* zinc-blende CdTe in F-43m, +1% [001] uniaxial strain: Stillinger-Weber (force field) mean atomic volume 34.6 Å3/atom [measured: unstrained CdTe (F-43m): volume 34.01 Å³/atom (diffraction)]
* Ba1 Co1 O6 Si1 in P312: r2SCAN (remark: not the ground state) max. atomic spin moment ms 1.640 μB
* Ba1 Ga3 In1 in I-4m2, (001) plane strained biaxially by +3%, remaining dimensions unchanged: rev-vdW-DF2 DOS within ~0.2 eV of EF 0.309 states/eV per atom, strain-induced change in total energy 12.04 meV per atom, avg. in-plane stress (+ = tension) 2.485 GPa
* As3 Ga5 N2 in R3m, at 3 GPa: PBEsol minimum optical phonon frequency ω_min at the Γ point (imaginary modes negative) 42.33 cm⁻¹